| compound | space group | system | theory | remark | result | measured |
|---|---|---|---|---|---|---|
| orthorhombic CaGeO₃ perovskite | - | nitrogen interstitial (Nᵢ) | r²SCAN, against HSE06's band edges | - | defect's donor level, below the conduction-band bottom 1.78 eV; defect's acceptor level, above the valence-band top 3.26 eV; defect's deepest level, from the nearer band edge 1.78 eV | - |
| C15 LaMg2 | Fd-3m | - | DFT (r2SCAN) | - | shear modulus 22 GPa; Young's modulus 54 GPa | - |
| Pb8Zr7TiO24 | Pm-3m | - | r²SCANh | - | density 8.08 g/cm³; energy above competing phases 97 meV/atom | - |
| CeHf3O8 | P1 | - | hybrid DFT (HSE06) | - | calculated band gap 3.67 eV | - |
| Sc₁₅In₃₂GaO₇₂ | P3 | - | DFT (r2SCAN) | - | formation energy -2.44 eV/atom | - |
| Rb2SiP2 | Ibam | - | hybrid DFT (HSE06) | - | net magnetic moment 0.00 μB/atom | - |
| Ca₃Pd₂Zn₂As₄ | P3̄m1 | - | DFT (r2SCAN) | - | net magnetic moment 0.00 μB/atom | - |
| Pd₂Se(301) | Pnma | - | DFT (r2SCAN) | - | work function 5.09 eV | - |
| YMn₆Ge₆ | P6/mmm | - | DFT (r2SCAN) | - | shear modulus 97 GPa; Young's modulus 233 GPa | - |
| ZnAl₂GeN₄ | Pmn2₁ | - | an optimally tuned hybrid (PBE-based) | - | tuned share of exact exchange at short range 25.1 %; spread of the Wannier function that it's tuned on 1.59 Å² | - |
| Ga15RuSi16O48 | Cm | - | DFT (r2SCAN) | - | volume 11.4 Å³/atom | - |
| Gd₃CuO₆ | P1̄ | - | r²SCAN+U+rVV10 | - | net magnetic moment 0.00 μB/atom | - |
| Ca3Pd4Si4 | Immm | (114) surface | DFT (r2SCAN) | - | surface energy 1.02 J/m2 | - |
| NaAg₁₅Ga₁₆Te₈S₂₄ | P1 | - | r²SCANh | - | net magnetic moment 0.00 μB/atom | - |
| Pb₂O₃(201̄) | P2₁/c | - | r²SCAN+rVV10 | - | surface energy 0.70 J/m2 | - |
| Cu2HgIn2S5 | Cm | - | the study of doping limits (r²SCAN, against HSE06's band edges) | - | n-type doping limit below the conduction-band bottom 0.06 eV; p-type doping limit above the valence-band top 0.13 eV; higher doping limit 0.13 eV | - |
| PdAl₇W₁₂O₄₈ | P1 | - | hybrid DFT (HSE06) | - | calculated band gap 2.51 eV | - |
| Sr₁₂Lu₂₃InO₄₈ | Cm | - | DFT (r2SCAN) | - | volume 14.1 Å³/atom | - |
| CaZn₃O₄ | Cm | - | B3LYP | - | net magnetic moment 0.00 μB/atom | - |
| Rb₃SbSe₃(100) | P2₁3 | - | HSE06, as a correction to r²SCAN+rVV10 | about 0.7 eV more on a face of like energy | ionisation energy by HSE06 4.45 eV; electron affinity by HSE06 1.32 eV | - |
| BaBiSb | P2₁/m | - | r²SCAN+rVV10 | - | net magnetic moment 0.00 μB/atom | - |
| BaGe4O9 | P321 | - | DFT (r2SCAN) | - | formation energy -2.10 eV/atom | - |
| MnAl₁₂ | Im3̄ | - | DFT (r2SCAN) | - | formation energy -0.07 eV/atom | - |
| ordered HgSe₀.₂₅S₀.₇₅ | P4̄3m | - | DFT (r2SCAN) | - | volume 26.9 Å³/atom | - |
| Pd13B2 | P-1 | (131) surface | RPBE | - | surface energy 1.22 J/m2 | - |
| Mn5Rh6Ga | Cmmm | - | DFT (r2SCAN) | - | net magnetic moment 0.00 μB/atom | - |
| GeSiTe₃ | P2₁/c | neutral tellurium vacancy (VTe), tellurium chemical potential at its upper limit | DFT (r2SCAN) | - | formation energy 1.18 eV | - |
| LaNiSb | P6₃/mmc | - | r²SCAN+rVV10 | - | formation energy -0.97 eV/atom | - |
| CuHg2AlTe4 | I-4 | - | DFT (r2SCAN) | - | formation energy -0.32 eV/atom | - |
| hexagonal perovskite Ba₅Nb₄O₁₅ | - | - | hybrid DFT (HSE06) | - | calculated least direct gap 4.17 eV | smallest direct gap 3.9 eV (powder, diffuse reflectance) |
| Ni₃Bi₂S₂ | I2₁3 | - | r²SCAN+rVV10 | - | formation energy -0.34 eV/atom | - |
| RhNbO₄(100) | I4₁md | - | HSE06, as a correction to r²SCAN+rVV10 | - | ionisation energy by HSE06 7.25 eV; electron affinity by HSE06 4.74 eV | - |